According to r2SCAN, an Os substitutional on Ru in Ta2Ru (No. 164) (1 in 12) has a mean density of states in a window of roughly ±0.4 eV centred on E_F of 0.423 states/eV per atom. At the r2SCAN level, the Pt4Pd4Bi(100) surface (No. 139) (4.2 Å film) shows a work function of 4.86 eV. At the HSE06+D3 level, Sn2TeSe6 (No. 12) shows a calculated E_gap of 0.70 eV. According to PET-OMat-S (machine-learned potential), CoRh3Ni4Cu6 (No. 6) has a modulus of rigidity (Hill average) of 75.23 GPa, a Hill-averaged Young's modulus of 196.4 GPa, a maximum zone-centre vibrational frequency of the computational cell of 278.9 1/cm, a mixing enthalpy with respect to R-3m Co2Ni2Cu3 and R-3m Rh2Ni2Cu3 of 2.886 meV/atom, a Poisson's ratio (Hill) of 0.305 and a longitudinal sound velocity v_l (polycrystalline) of 5.277 km s⁻¹. According to HSE06, Ca2AgAuPb4 (No. 115) (remark: doubtful: it includes the strain energy of another functional's geometry) has a mixing enthalpy with respect to P4/nmm CaAgPb2 and P4/nmm CaAuPb2 of -3.797 meV/atom. According to PBEsol, the PdTe5(100) surface (No. 10) (20.3 Å film) has a mean density of states in a window of roughly ±0.2 eV centred on E_F of 0.528 states/eV per atom. At the PBEsol level, Br substituting for S (next to 1 Hf, 1 Sn and 1 Zr) in HfZrSn2S8 (C2/m) (1 in 32) shows an energy of substitution of -0.93 eV. According to r2SCAN, a Fe substitutional on Ta (site 1 of 2) in triclinic BiTaO4 (1 in 4) (remark: doubtful: two programs disagree under PBEsol) has an energy of substitution of 7.65 eV. At the PBEsol level, the neutral C vacancy (site 1 of 5) in Hf6TiC5N2 (No. 8) (42-atom cell) (remark: doubtful: the average over energy may be far from the value at the Fermi level itself, and can even change the other way) shows a mean density of states in a window of roughly ±0.4 eV centred on E_F of 0.201 states/eV per atom. At the r2SCAN level, thortveitite-type Cd2V2O7 shows an average volume per atom of 14.1 Å3/atom. In the lab, Cd2V2O7 (P-1) shows a volume of 12.79 Å³/atom (296 K, diffraction). According to r2SCAN, Nb6Mo5Mn (No. 71) has a cell parameter a of 4.521 Å, a length of lattice vector b of 6.396 Å, a length of lattice vector c of 13.54 Å, a crystal density of 9.266 g/cm³, a mean nearest-neighbour distance of 2.742 Å and a shortest interatomic distance of 2.734 Å. According to r2SCAN+D3(BJ), As substituting for P (6-fold site) in Mo2P3 (P-6m2) (1 in 21) has a mean density of states in a window of roughly ±0.4 eV centred on E_F of 0.201 states/eV per atom. According to PBEsol, the (10-10) surface of MoNi5 (P-62m) (11.3 Å film) has a mean density of states in a window of roughly ±0.2 eV centred on E_F of 1.192 states/eV per atom. At the HSE06 level, MgZn2O3 (P-3m1) shows a cell parameter a of 3.008 Å, a length of lattice vector c of 7.351 Å, a crystal density of 5.854 g/cm³, a mean nearest-neighbour distance of 2.118 Å and a shortest interatomic distance of 2.103 Å. According to r2SCAN+SOC, Na substituting for Ti in TiPd2 (I4/mmm) (1 in 9) has an energy of substitution of 2.72 eV. According to SevenNet-0 (machine-learned potential), CaLaCo4P4 (No. 123) has a formation enthalpy of -0.95 eV atom⁻¹. At the mTASK level, the Zr3Pd2In(110) surface (No. 123) (8.9 Å film) shows a work function of 3.29 eV. At the r2SCAN level, In7AlAs5Sb3 (No. 6) shows a cell parameter a of 7.630 Å, a length of lattice vector b of 4.405 Å and a length of lattice vector c of 14.58 Å. According to MACE-MPA-0 (machine-learned potential), the (100) surface of MgCdZn2O4 (I-4m2) (4.4 Å film) has an E_surf of 0.49 J/m^2. According to r2SCAN+D3(BJ), La8AuZn2 (No. 12) has an average volume per atom of 30.4 Å3/atom. According to PBEsol, a neutral O interstitial defect in InGa7P5As3 (No. 6) (32-atom cell, from the pure elements) has an E_form of -1.23 eV. At the PBEsol level, a sheet of Zr4S7Se shows an E_vac − E_CBM of 5.37 eV. According to r2SCAN+rVV10, Br substituting for S (next to 1 Pd and 2 Sn) in PdSnS4 (C2/m) (1 in 36) has a calculated largest eigenvalue gap in the neighborhood of the Fermi level of 0.368 eV and a calculated occupied-unoccupied gap of 0.291 eV. According to HSE06, a S substitutional on B (site 2 of 2) in rhombohedral MoB2 (1 in 16) has a mean density of states in a window of roughly ±0.4 eV centred on E_F of 0.231 states/eV per atom. According to HSE06, the (010) surface of MgZn6Ga2 (Immm) (14.9 Å film) has a work function of 4.23 eV. According to r2SCAN, the CaIrInGa2Al(001) surface (No. 51) (7.1 Å film) has a mean density of states in a window of roughly ±0.2 eV centred on E_F of 0.758 states/eV per atom. At the r2SCAN level, CoIn2Te4 (No. 5) shows a net magnetization of 0.43 Bohr magnetons per atom. At the HSE06 level, a neutral Ir-on-Sc antisite in Sc2IrCrO8 (Cmmm) (24-atom cell) shows a mean density of states in a window of roughly ±0.4 eV centred on E_F of 0.055 states/eV per atom, a spin polarisation near the Fermi level of 31.81 %, a total spin magnetic moment of the cell of 4 μB and a largest local spin magnetic moment μ_spin of 1.919 μB. According to PET-OMat-S (machine-learned potential), MgZn3S2Te2 (No. 6) has a modulus of rigidity (Hill average) of 22.26 GPa, a Hill-averaged Young's modulus of 57.78 GPa and a Poisson's ratio (Hill) of 0.298. At the r2SCAN level, the Zr2BiO2(101) surface (No. 139) (7.1 Å film) shows a valence band maximum below the vacuum level of 2.64 eV. At the HSE06 level, the neutral Sb vacancy in CaScSb (No. 129) (24-atom cell, from the pure elements) (remark: doubtful: it includes the strain energy of another functional's geometry) shows an E_form of 3.94 eV. According to PBEsol+DMFT, the neutral Ir vacancy (site 1 of 3) in La2Ir4CoAs3 (No. 115) (30-atom cell) has a largest screened d-shell local moment in the paramagnetic phase of 1.652 μB and a largest instantaneous d-electron local moment of 1.902 μB.